{"formula": "InGaN2 (indium gallium nitride)", "sg": "P3m1", "case": "uniaxial strain ε = +1% along [0001]", "xc": "PBEsol", "cell volume per atom [Å³/atom]": 13.4}
{"formula": "SnSi3CGe3", "sg": "Cm", "case": "(001)-plane biaxial strain: -1.5%", "xc": "HSE06@PBE", "theoretical E_g^dir [eV]": 0.596}
{"formula": "CaF2", "sg": "Pnma", "xc": "PBEsol", "hole effective mass (harmonic mean over directions) [mₑ]": 2.147}
{"formula": "Mg3ZnO4 (magnesium zinc oxide)", "sg": "R-3m", "xc": "PBEsol", "density [g cm⁻³]": 4.442, "mean nearest-neighbour distance [angstrom]": 2.107, "length of lattice vector a [angstrom]": 2.993, "length of lattice vector c [angstrom]": 29.24, "shortest Zn nearest-neighbor distance [angstrom]": 2.136}
{"formula": "Y-Hf-Nb compound YHf2Nb", "sg": "Pmm2", "case": "keeping the ScHf2Nb lattice", "xc": "PBEsol", "density of electronic states g(E) within roughly 0.2 eV on either side of the Fermi level [states/eV per atom]": 0.986, "average Fermi velocity [10⁵ m/s]": 2.773}
{"formula": "W-Nb compound WNb", "sg": "Cmmm", "case": "keeping the WMo lattice", "xc": "r2SCAN", "speed of sound (shear waves, polycrystal) [km/s]": 2.663, "θ_D^el [K]": 356.2}
{"formula": "Ca-Mg-Bi compound CaMg2Bi2", "sg": "P-3m1", "case": "uniaxial strain ε = +3% along [0001]", "xc": "HSE06@PBE", "theoretical E_g [eV]": 1.10}
{"formula": "Zr2GeSiO8", "sg": "P3", "xc": "PBEsol", "hole effective mass (harmonic mean over directions) [mₑ]": 2.198}
{"formula": "CsNiCl3", "sg": "P63/mmc", "lab value": "ordered moment 0.9 μB (for Ni, neutron diffraction)", "xc": "r²SCANh", "highest spin moment of any atom [μB]": 1.635}
{"formula": "Co-Au-Cu-In compound CoAuCuIn", "sg": "F-43m", "case": "(110)-plane biaxial strain: -3.6%", "xc": "LDA", "cell volume per atom [Å³/atom]": 13.4}
{"formula": "W3C (tritungsten carbide)", "sg": "Pnma", "case": "(010)-plane biaxial strain: -1.6%", "xc": "PBEsol", "density of electronic states g(E) within roughly 0.4 eV on either side of the Fermi level [states/eV per atom]": 0.444, "strain energy E_s [meV/atom]": 13.02, "average in-plane stress (tensile positive) [GPa]": -9.905}
{"formula": "Na3V3CrO8 (sodium vanadium chromium oxide)", "sg": "C2/m", "xc": "r2SCAN", "highest spin moment of any atom [μB]": 2.810}